Calculated properties

Within r²SCAN, the Au-Hf-In compound Au2HfIn [No. 225] is found to have a total e–ph coupling constant of 0.47, a relative contribution of the three lowest phonon branches to λ of 55 %, a SC transition temperature (Tc) of 0.36 K, a superconducting Tc from anisotropic theory of 0.36 K, a Tc (McMillan) of 0.41 K and an Allen–Dynes Tc of 0.42 K.
LaRuSi2 (lanthanum ruthenium silicide) [No. 11] was studied in r²SCAN, where its total e–ph coupling constant equals 0.54, its relative contribution of the three lowest phonon branches to λ equals 26 %, its SC transition temperature (Tc) equals 1.9 K, its superconducting Tc from anisotropic theory equals 2.5 K, its Tc (McMillan) equals 2.3 K and its Allen–Dynes Tc equals 2.3 K.
Within r²SCAN, tetragonal LaC2 [I4/mmm] is found to have a total e–ph coupling constant of 0.48, a relative contribution of the three lowest phonon branches to λ of 55 %, a SC transition temperature (Tc) of 1.2 K, a superconducting Tc from anisotropic theory of 1.4 K, a Tc (McMillan) of 1.5 K and an Allen–Dynes Tc of 1.5 K. As measured, it has a superconducting temperature of 1.6 K.
Within PBEsol + SOC, CaPtSi3 (calcium platinum silicide) [No. 107] is found to have a total e–ph coupling constant of 0.44, a relative contribution of the three lowest phonon branches to λ of 28 %, a SC transition temperature (Tc) of 0.64 K, a superconducting Tc from anisotropic theory of 0.67 K, a Tc (McMillan) of 0.80 K and an Allen–Dynes Tc of 0.81 K. Experiment gives it a superconducting temperature of 2.3 K (from the heat capacity's onset, on a polycrystal with impurity phases).
Within r²SCAN, 312 MAX phase Ti3SnC2 is found to have a total e–ph coupling constant of 0.25, a relative contribution of the three lowest phonon branches to λ of 9 %, a SC transition temperature (Tc) of 0.00 K, a superconducting Tc from anisotropic theory of 0.00 K, a phonon-enhanced Sommerfeld coefficient of 6.3 mJ/(K² mol of formula units) and a D(EF) including both spins of 0.36 per eV per atom.
Y2Ga2Te (yttrium gallium telluride) [No. 166] was studied in PBEsol + SOC, where its total e–ph coupling constant equals 0.17, its relative contribution of the three lowest phonon branches to λ equals 20 %, its SC transition temperature (Tc) equals 0.00 K, its superconducting Tc from anisotropic theory equals 0.00 K, its phonon-enhanced Sommerfeld coefficient equals 2.8 mJ/(K² mol of formula units) and its D(EF) including both spins equals 0.21 per eV per atom.
shandite Ni3Sn2S2 was studied in PBEsol + SOC, where its total e–ph coupling constant equals 0.39, its relative contribution of the three lowest phonon branches to λ equals 22 %, its SC transition temperature (Tc) equals 0.20 K, its superconducting Tc from anisotropic theory equals 0.23 K, its Tc (McMillan) equals 0.23 K and its Allen–Dynes Tc equals 0.23 K.
Within r²SCAN, Sc6S5 [C2/m] is found to have a total e–ph coupling constant of 0.36, a relative contribution of the three lowest phonon branches to λ of 16 %, a SC transition temperature (Tc) of 0.15 K, a superconducting Tc from anisotropic theory of 0.21 K, a Tc (McMillan) of 0.17 K and an Allen–Dynes Tc of 0.17 K.
Sc4GeSe3 [I4/mmm] was studied in r²SCAN, where its total e–ph coupling constant equals 0.30, its relative contribution of the three lowest phonon branches to λ equals 12 %, its SC transition temperature (Tc) equals 0.00 K, its superconducting Tc from anisotropic theory equals 0.00 K, its phonon-enhanced Sommerfeld coefficient equals 10 mJ/(K² mol of formula units) and its D(EF) including both spins equals 0.41 per eV per atom.
the La-Mg-Pt compound LaMgPt4 [No. 216] was studied in PBEsol + SOC, where its total e–ph coupling constant equals 0.53, its relative contribution of the three lowest phonon branches to λ equals 49 %, its SC transition temperature (Tc) equals 0.75 K, its superconducting Tc from anisotropic theory equals 0.83 K, its Tc (McMillan) equals 0.86 K and its Allen–Dynes Tc equals 0.87 K.
ZrMoSi (zirconium molybdenum silicide) [No. 62] was studied in r²SCAN, where its total e–ph coupling constant equals 0.36, its relative contribution of the three lowest phonon branches to λ equals 12 %, its SC transition temperature (Tc) equals 0.17 K, its superconducting Tc from anisotropic theory equals 0.19 K, its Tc (McMillan) equals 0.19 K and its Allen–Dynes Tc equals 0.19 K.
NdRh2P2 (neodymium rhodium phosphide) [No. 129] was studied in r²SCAN, where its total e–ph coupling constant equals 0.55, its relative contribution of the three lowest phonon branches to λ equals 17 %, its superconducting transition temperature neglecting 4f magnetic moments equals 2.3 K, its anisotropic-gap critical temperature with the 4f electrons treated as non-magnetic equals 3.2 K, its McMillan superconducting critical temperature in the absence of 4f moments equals 2.6 K and its Allen–Dynes Tc neglecting 4f magnetic moments equals 2.7 K.
ScPdSi (scandium palladium silicide) [No. 62] was studied in r²SCAN, where its total e–ph coupling constant equals 0.62, its relative contribution of the three lowest phonon branches to λ equals 29 %, its SC transition temperature (Tc) equals 2.6 K, its superconducting Tc from anisotropic theory equals 2.8 K, its Tc (McMillan) equals 2.9 K and its Allen–Dynes Tc equals 3.0 K. When it is measured, the superconducting temperature is 1.7 K (by resistivity and heat capacity, on a polycrystal).
Mo3Pd2N [P4132] was studied in r²SCAN, where its total e–ph coupling constant equals 0.26, its relative contribution of the three lowest phonon branches to λ equals 5 %, its SC transition temperature (Tc) equals 0.00 K, its superconducting Tc from anisotropic theory equals 0.00 K, its phonon-enhanced Sommerfeld coefficient equals 4.5 mJ/(K² mol of formula units) and its D(EF) including both spins equals 0.25 per eV per atom.
Within r²SCAN, Ho3Pd4Ge4 (holmium palladium germanide) [No. 71] is found to have a total e–ph coupling constant of 0.60, a relative contribution of the three lowest phonon branches to λ of 18 %, a superconducting transition temperature neglecting 4f magnetic moments of 2.2 K, an anisotropic-gap critical temperature with the 4f electrons treated as non-magnetic of 2.8 K, a McMillan superconducting critical temperature in the absence of 4f moments of 2.4 K and an Allen–Dynes Tc neglecting 4f magnetic moments of 2.5 K.
the La-Pd-Pb compound LaPdPb [No. 189] was studied in r²SCAN, where its total e–ph coupling constant equals 0.19, its relative contribution of the three lowest phonon branches to λ equals 20 %, its SC transition temperature (Tc) equals 0.00 K, its superconducting Tc from anisotropic theory equals 0.00 K, its phonon-enhanced Sommerfeld coefficient equals 2.5 mJ/(K² mol of formula units) and its D(EF) including both spins equals 0.29 per eV per atom.
Within r²SCAN, Ca3Ir4Ge4 [I-43m] is found to have a total e–ph coupling constant of 0.79, a relative contribution of the three lowest phonon branches to λ of 20 %, a SC transition temperature (Tc) of 5.0 K, a superconducting Tc from anisotropic theory of 5.1 K, a Tc (McMillan) of 5.5 K and an Allen–Dynes Tc of 5.7 K. When it is measured, the superconducting temperature is 1.8 K (roughly, from the heat capacity, on a polycrystal).
Within r²SCAN, the Rh-Zn-Sn compound Rh3Zn2Sn [No. 164] is found to have a total e–ph coupling constant of 0.07, a relative contribution of the three lowest phonon branches to λ of 35 %, a SC transition temperature (Tc) of 0.00 K, a superconducting Tc from anisotropic theory of 0.00 K, a phonon-enhanced Sommerfeld coefficient of 3.9 mJ/(K² mol of formula units) and a D(EF) including both spins of 0.26 per eV per atom.
Zr8C5N3 [No. 166] was studied in r²SCAN, where its total e–ph coupling constant equals 0.42, its relative contribution of the three lowest phonon branches to λ equals 7 %, its SC transition temperature (Tc) equals 0.97 K, its superconducting Tc from anisotropic theory equals 0.95 K, its Tc (McMillan) equals 1.2 K and its Allen–Dynes Tc equals 1.2 K.
Within r²SCAN, CuAuSn [I4/mmm] is found to have a total e–ph coupling constant of 0.47, a relative contribution of the three lowest phonon branches to λ of 40 %, a SC transition temperature (Tc) of 0.40 K, a superconducting Tc from anisotropic theory of 0.47 K, a Tc (McMillan) of 0.47 K and an Allen–Dynes Tc of 0.48 K.
Within r²SCAN, LiTbCu2P2 (lithium terbium copper phosphide) [No. 164] is found to have a total e–ph coupling constant of 0.12, a relative contribution of the three lowest phonon branches to λ of 27 %, a superconducting transition temperature neglecting 4f magnetic moments of 0.00 K, an anisotropic-gap critical temperature with the 4f electrons treated as non-magnetic of 0.00 K, a phonon-enhanced Sommerfeld coefficient of 0.87 mJ/(K² mol of formula units) and a D(EF) including both spins of 0.05 per eV per atom.
Within r²SCAN, the Sc-Ni compound ScNi [No. 221] is found to have a total e–ph coupling constant of 0.27, a relative contribution of the three lowest phonon branches to λ of 69 %, a SC transition temperature (Tc) of 0.00 K, a superconducting Tc from anisotropic theory of 0.00 K, a phonon-enhanced Sommerfeld coefficient of 3.9 mJ/(K² mol of formula units) and a D(EF) including both spins of 0.65 per eV per atom.
Within r²SCAN, ScHfB4 (scandium hafnium boride) [No. 191] is found to have a total e–ph coupling constant of 0.27, a relative contribution of the three lowest phonon branches to λ of 18 %, a SC transition temperature (Tc) of 0.00 K, a superconducting Tc from anisotropic theory of 0.00 K, a phonon-enhanced Sommerfeld coefficient of 3.9 mJ/(K² mol of formula units) and a D(EF) including both spins of 0.21 per eV per atom.
Within PBEsol + SOC, CuAgAu2 [P4/mmm] is found to have a total e–ph coupling constant of 0.18, a relative contribution of the three lowest phonon branches to λ of 45 %, a SC transition temperature (Tc) of 0.00 K, a superconducting Tc from anisotropic theory of 0.00 K, a phonon-enhanced Sommerfeld coefficient of 3.3 mJ/(K² mol of formula units) and a D(EF) including both spins of 0.30 per eV per atom.
Within r²SCAN, Ti5Ge3N [P63/mcm] is found to have a total e–ph coupling constant of 0.37, a relative contribution of the three lowest phonon branches to λ of 15 %, a SC transition temperature (Tc) of 0.24 K, a superconducting Tc from anisotropic theory of 0.25 K, a Tc (McMillan) of 0.28 K and an Allen–Dynes Tc of 0.28 K.
the V-Mo compound V2Mo5 [No. 12] was studied in r²SCAN, where its total e–ph coupling constant equals 0.27, its relative contribution of the three lowest phonon branches to λ equals 17 %, its SC transition temperature (Tc) equals 0.00 K, its superconducting Tc from anisotropic theory equals 0.00 K, its phonon-enhanced Sommerfeld coefficient equals 11 mJ/(K² mol of formula units) and its D(EF) including both spins equals 0.52 per eV per atom.
SmPd2Ge2 (samarium palladium germanide) [No. 139] was studied in r²SCAN, where its total e–ph coupling constant equals 0.51, its relative contribution of the three lowest phonon branches to λ equals 43 %, its superconducting transition temperature neglecting 4f magnetic moments equals 0.87 K, its anisotropic-gap critical temperature with the 4f electrons treated as non-magnetic equals 0.97 K, its McMillan superconducting critical temperature in the absence of 4f moments equals 1.0 K and its Allen–Dynes Tc neglecting 4f magnetic moments equals 1.0 K.
Hf4AlSnC2 [P-6m2] was studied in PBEsol + SOC, where its total e–ph coupling constant equals 0.25, its relative contribution of the three lowest phonon branches to λ equals 20 %, its SC transition temperature (Tc) equals 0.00 K, its superconducting Tc from anisotropic theory equals 0.00 K, its phonon-enhanced Sommerfeld coefficient equals 6.9 mJ/(K² mol of formula units) and its D(EF) including both spins equals 0.29 per eV per atom.
Ti2GaN MAX phase was studied in r²SCAN, where its total e–ph coupling constant equals 0.30, its relative contribution of the three lowest phonon branches to λ equals 19 %, its SC transition temperature (Tc) equals 0.00 K, its superconducting Tc from anisotropic theory equals 0.00 K, its phonon-enhanced Sommerfeld coefficient equals 5.0 mJ/(K² mol of formula units) and its D(EF) including both spins equals 0.41 per eV per atom.
Er2MgGe2 [P4/mbm] was studied in r²SCAN, where its total e–ph coupling constant equals 0.20, its relative contribution of the three lowest phonon branches to λ equals 9 %, its superconducting transition temperature neglecting 4f magnetic moments equals 0.00 K, its anisotropic-gap critical temperature with the 4f electrons treated as non-magnetic equals 0.00 K, its phonon-enhanced Sommerfeld coefficient equals 3.3 mJ/(K² mol of formula units) and its D(EF) including both spins equals 0.23 per eV per atom.
Within r²SCAN, the Y-Sc-Pt-Ga compound YScPt2Ga2 [No. 164] is found to have a total e–ph coupling constant of 0.59, a relative contribution of the three lowest phonon branches to λ of 52 %, a SC transition temperature (Tc) of 1.2 K, a superconducting Tc from anisotropic theory of 1.3 K, a Tc (McMillan) of 1.4 K and an Allen–Dynes Tc of 1.5 K.
face-centered cubic iridium was studied in PBEsol + SOC, where its total e–ph coupling constant equals 0.40, its SC transition temperature (Tc) equals 0.37 K, its superconducting Tc from anisotropic theory equals 0.41 K, its Tc (McMillan) equals 0.40 K, its Allen–Dynes Tc equals 0.41 K and its SC gap equals 0.056 meV. Measurements on Ir (Fm-3m) find an electron–phonon coupling constant of 0.33 (by McMillan's formula, from Tc and Debye temperature with mu* = 0.13) and a superconducting temperature of 0.113 K.